First-principles data

formula & space group & system & method & remark & result & expt. \\
\hline
tetragonal ordered W$_{0.75}$Mo$_{0.25}$ & P4/mmm, no. 123 & neutral Mo antisite on the W site (Mo$_\text{W}$) (next to 4 Mo and 4 W), cell size N$_{atoms}$ = 32 & r²SCAN+rVV10 & - & near-Fermi-level density of states (DOS, window half-width ≈ 0.4 eV) 0.462 states/eV per atom & - \\
TaWMo3 & Cm & (010) surface, 8.9 Å film & r2SCAN & - & near-Fermi-level density of states (DOS, window half-width ≈ 0.2 eV) 0.722 states/eV per atom & - \\
tetragonal Al$_2$InYN$_4$ & I$\bar{4}$, no. 82 & neutral vacant Al site (Va$_\text{Al}$) (site 1 of 2), cell size N$_{atoms}$ = 40 & mBEEF & - & M$_{tot}$ per cell 3 Bohr magnetons; largest local spin magnetic moment μ$_{spin}$ 0.468 Bohr magnetons & - \\
Au4Ag3In2 & - & (001) film, about 8 Å thick (on the ordered crystal's own axes), with Ni for the outermost Ag & PBEsol & - & near-Fermi-level density of states (DOS, window half-width ≈ 0.2 eV) 0.560 states/eV per atom & - \\
monoclinic Ga$_3$InTe$_2$Se$_2$ & Cm, no. 8 & freestanding sheet, 1 ML & MS0 & - & calculated minimum direct band gap 1.038 eV & - \\
Ca2CoNi3P4 & P-4m2 & neutral Co vacancy, 40-atom cell, from the pure elements & SevenNet-0 (machine-learned potential) & - & formation enthalpy 1.02 eV & - \\
tetragonal BiZr$_2$O$_2$ & I4/mmm, no. 139 & - & WC & - & near-Fermi-level density of states (DOS, window half-width ≈ 0.4 eV) 0.339 states/eV per atom & - \\
Ag2Au7Cu & Pm & - & HISS & - & volume per atom 17.0 Å3/atom & - \\
trigonal SnKCsF$_6$ & P3m1, no. 156 & - & PBEsol & - & volume per atom 17.6 Å3/atom & - \\
Ni3GeSe4 & Amm2 & - & SOGGA11 & - & near-Fermi-level density of states (DOS, window half-width ≈ 0.4 eV) 0.837 states/eV per atom & - \\
B2 PdCu & Pm-3m & - & LDA & - & calculated E$_{gap}$ 0.00 eV & band gap 0 eV (metallic, no gap) \\
Rb2MgFeH6 & P-3m1 & (11-20) surface, 6.0 Å film & HSE06 & - & calculated minimum direct band gap 2.267 eV & - \\
tetragonal AlPdZr$_2$(1 1 0) surface & P4/mmm, no. 123 & 8.5 Å thick layer & LDA & - & calculated E$_{gap}$ 0.00 eV & - \\
Ca2Sn3O8 & C2/m & Ta substituting for Sn (site 1 of 2), 1 in 6 & HSE06 & - & calculated width of the largest electronic gap close to E$_F$ 3.879 eV; calculated occupied-unoccupied gap 0.000 eV & - \\
Fe2CoNi3 & Cmmm & - & PBEsol & - & lowest optical phonon frequency at Γ (imaginary shown as negative) 176.6 cm⁻¹ & - \\
orthorhombic ZrHf$_5$C$_3$N$_3$ & Amm2, no. 38 & neutral vacant C site (Va$_\text{C}$) (next to 6 Hf), cell size N$_{atoms}$ = 24 & r²SCAN+SOC & - & near-Fermi-level density of states (DOS, window half-width ≈ 0.4 eV) 0.254 states/eV per atom & - \\
orthorhombic SnSi$_3$CGe$_3$ & Amm2, no. 38 & Bi dopant on a Si site (Bi$_\text{Si}$) (4-fold site), site fraction 1/12 & MS-PBEl & doubtful: it includes the strain energy of another functional's geometry & substitutional energy -0.33 eV & - \\
tetragonal InRh$_2$Hf$_2$ & P4/mbm, no. 127 & - & r2SCAN & - & volume per atom 18.4 Å3/atom & - \\
Mg2Zn3S4Te & R3m & (11-20) surface, 5.9 Å film & HSE06 & - & conduction band minimum below the vacuum level 3.05 eV & - \\
orthorhombic Zn$_4$MgS$_4$Se & Imm2, no. 44 & - & MACE-MPA-0 (machine-learned potential) & - & volume per atom 21.5 Å3/atom & - \\
monoclinic Co$_7$PdSi$_2$Ge$_2$ & Pm, no. 6 & neutral vacant Co site (Va$_\text{Co}$) (site 2 of 7), cell size N$_{atoms}$ = 24 & r2SCAN & - & near-Fermi-level density of states (DOS, window half-width ≈ 0.4 eV) 0.611 states/eV per atom; spin polarization near E$_F$ -38.53 %; M$_{tot}$ per cell 10.76 Bohr magnetons; largest local spin magnetic moment μ$_{spin}$ 1.434 Bohr magnetons & - \\
tetragonal Ru$_2$BaBP & I4mm, no. 107 & - & HSE06 & - & near-Fermi-level density of states (DOS, window half-width ≈ 0.2 eV) 0.163 states/eV per atom & - \\
Hf2SiGeO8 & I-4m2 & - & HSE06+BSE & - & refractive index at 589 nm including excitonic effects 2.009 & - \\
cubic BiAuAs & P2$_1$3, no. 198 & neutral Au antisite on the Bi site (Au$_\text{Bi}$), cell size N$_{atoms}$ = 24 & r²SCAN+D3(BJ)-ATM & - & near-Fermi-level density of states (DOS, window half-width ≈ 0.4 eV) 0.436 states/eV per atom & - \\
monoclinic CdPb$_5$Se$_6$ & C2/m, no. 12 & - & PBEsol & doubtful & CBM effective mass 0.17 m0 & - \\
Ca4La & R-3m & (11-20) surface, 3.8 Å film & r²SCAN+SOC & - & near-Fermi-level density of states (DOS, window half-width ≈ 0.2 eV) 1.719 states/eV per atom & - \\
rhombohedral MnCr$_3$Hf$_2$ & R$\bar{3}$m, no. 166 & - & LAK & - & near-Fermi-level density of states (DOS, window half-width ≈ 0.4 eV) 0.638 states/eV per atom & - \\
monoclinic InCuAu$_3$(1 1 0) surface & P2$_1$/c, no. 14 & 8.7 Å thick layer & r2SCAN & doubtful: it includes the strain energy of another functional's geometry & surface energy σ 0.88 J m-2 & - \\
In8P5As3 & P3m1 & neutral In vacancy (site 6 of 8), 48-atom cell, from the pure elements & vdW-DF-cx & doubtful: it includes the strain energy of another functional's geometry & formation enthalpy 3.64 eV & - \\
tetragonal AlCoFe$_4$(1 0 1) surface & P4/mmm, no. 123 & 10.7 Å thick layer & PBEsol & - & workfunction 4.27 eV & - \\
La2AsSb & P63/mmc & neutral Sb vacancy, 32-atom cell & PBEsol & - & near-Fermi-level density of states (DOS, window half-width ≈ 0.4 eV) 0.457 states/eV per atom & - \\
LaPdSn & P-62m & - & PET-OMat-S (machine-learned potential) & - & formation enthalpy -0.94 eV/atom & - \\